[r2SCAN] L12 TiAl₃: atomic volume = 15.5 Å^3/atom
[r2SCAN] He1 Mg12 in P3̄1m, no. 162: atomic volume = 22.0 Å^3/atom
[r2SCAN] Pb1 Rh4 Sn1 Th4 in Pmmm, no. 47: atomic volume = 22.9 Å^3/atom
[r2SCAN] matlockite-type CaClF: atomic volume = 17.1 Å^3/atom [experiment: volume = 17.23 Å³/atom (diffraction)]
[r2SCAN+rVV10] O6 U1 W1 in P1̄, no. 2: atomic volume = 14.4 Å^3/atom
[r2SCAN] Co2 Ge1 Si1 Th1 in I4mm, no. 107: atomic volume = 16.1 Å^3/atom
[r2SCAN] In1 Nd1 Ni1 in P6̄2m, no. 189: atomic volume = 21.4 Å^3/atom
[r2SCAN] Y2Hf5Be12 in R-3m: atomic volume = 14.8 Å^3/atom
[r2SCAN+rVV10] Pt3 S4 Th1 in Pm3̄n, no. 223: atomic volume = 18.6 Å^3/atom
[r2SCAN+rVV10] CaAl2Si2-type BaCd₂As₂ in P3̄m1, no. 164: atomic volume = 27.2 Å^3/atom
[r2SCAN] Ti2ZnN in P63/mmc: atomic volume = 13.0 Å^3/atom
[PBE] BaPd in Cmcm: atomic volume = 31.2 Å^3/atom